Task: estimate the PET-OMAD-S (machine-learned potential) result for C3MoN3Nb5 (space group P3m1).
Answer: formation enthalpy -0.9 eV per atom

Q: What does rVV10 give for MnPd3 (space group R-3m)?
A: The D(E) averaged from about 0.4 eV below to about 0.4 eV above EF is 1.010 states/eV per atom, the spin polarisation near the Fermi level is 7.23 % and the maximum site-projected spin moment is 3.843 μ_B.
In experiments on MnPd3 (I4/mmm), the ordered moment is 4 μB (for Mn, give or take 0.2, by neutron diffraction, on a polycrystal).

Q: What does SevenNet-0 (machine-learned potential) give for AgCdSeF (space group P4/nmm)?
A: The elastic stiffness c11 is 82.98 GPa, the elastic stiffness c12 is 86.15 GPa, the elastic stiffness c13 is 44.34 GPa, the elastic stiffness c33 is 84.99 GPa and the elastic stiffness c44 is -62.78 GPa.

Q: What does r²SCAN give for As4Ga5P (space group I-4m2)?
A: The calculated lowest direct bandgap is 1.204 eV.
When GaP0.2As0.8 (alloy, F-43m) is measured, the band gap is 1.67 eV (polycrystal, 1e+17 carriers per cm³, 300 K, direct, electroreflectance).

Task: estimate the r²SCAN result for FeInMn2 (space group F-43m) (remark: not the ground state; doubtful).
Answer: wavenumber of the lowest-lying optical phonon at the Brillouin zone centre (negative if imaginary) 143.3 cm⁻¹

Q: What does GGA-PBEsol give for Cl2Cs (space group I4/mmm) (-1.5% strain applied along the [100] axis)?
A: The wavenumber of the lowest-lying optical phonon at the Brillouin zone centre (negative if imaginary) is 19.87 cm⁻¹, the average high-frequency dielectric constant is 3.239 and the orientationally averaged refractive index in the long-wavelength limit is 1.800.

Task: estimate the BKS (force field) result for rutile-type O2Si (-2% strain applied along the [100] axis).
Answer: elastic strain energy 5.003 meV atom⁻¹ and axial stress under uniaxial loading (tensile positive) -10.48 GPa

Q: What does LDA give for Au2CuSn (space group R3m) (remark: doubtful: it includes the strain energy of another functional's geometry)?
A: The formation enthalpy is 0.0 eV per atom.

Task: estimate the GGA-PBEsol result for Ti4RhIn (space group P4/mmm).
Answer: wavenumber of the lowest-lying optical phonon at the Brillouin zone centre (negative if imaginary) 98.44 cm⁻¹

Q: What does PET-OMAD-S (machine-learned potential) give for Br4I2IrLiRb2 (space group C2/m)?
A: The largest normal-mode wavenumber at the simulation cell's Brillouin-zone center is 271.4 cm⁻¹ and the enthalpy of mixing ΔH_mix from the P-3m1 end members Rb2LiIrBr6 and Rb2LiIrI6 is 1.208 meV atom⁻¹.

Q: What does HSE give for AuClI2Na4 (space group P2/m)?
A: The calculated band gap is 3.0 eV.

Q: What does r²SCAN+rVV10 give for K2TeBr3Cl3 (space group Cm) (on the lattice of Rb2TeBr3Cl3)?
A: The calculated band gap is 2.5 eV.

Q: What does r²SCAN+rVV10 give for Mo2NbReSe8 (space group Pmm2) (+1.5% isotropic strain within the (010) plane)?
A: The D(E) averaged from about 0.4 eV below to about 0.4 eV above EF is 0.395 states/eV per atom, the elastic strain energy is 5.728 meV atom⁻¹ and the mean in-plane stress σ∥ (positive = tensile) is 2.963 GPa.

Task: estimate the HSE result for CaGaN (space group P4_2/mmc).
Answer: cell volume per atom 17 Å³/atom
Experimentally, CaGaN (P4/nmm) has a volume of 16.05 Å³/atom (diffraction).

Q: What does rVV10 give for WNb2S2Se4 (space group P3m1)?
A: The wavenumber of the lowest-lying optical phonon at the Brillouin zone centre (negative if imaginary) is 21.54 cm⁻¹.

Task: estimate the evGW0@r²SCAN result for SSe3TeZn5 (space group Cm).
Answer: calculated lowest direct bandgap 2.447 eV